Calculated properties

alpha-MoO3 by vdW-DF3-opt2 => formation energy per atom -2.06 eV/atom [expt.: formation enthalpy -745.3 kJ/mol (298 K, Kubaschewski thermochemical tables)]
Sr2ZnSn2OS6 (P-42_1m) by revPBE => formation energy per atom -1.17 eV/atom
orthorhombic SiS2 by MS2 => formation energy per atom -0.73 eV/atom [expt.: formation enthalpy -250.6 kJ/mol (298 K)]
wurtzite-derived Zn2PN3 by r2SCAN+rVV10 => formation energy per atom -0.60 eV/atom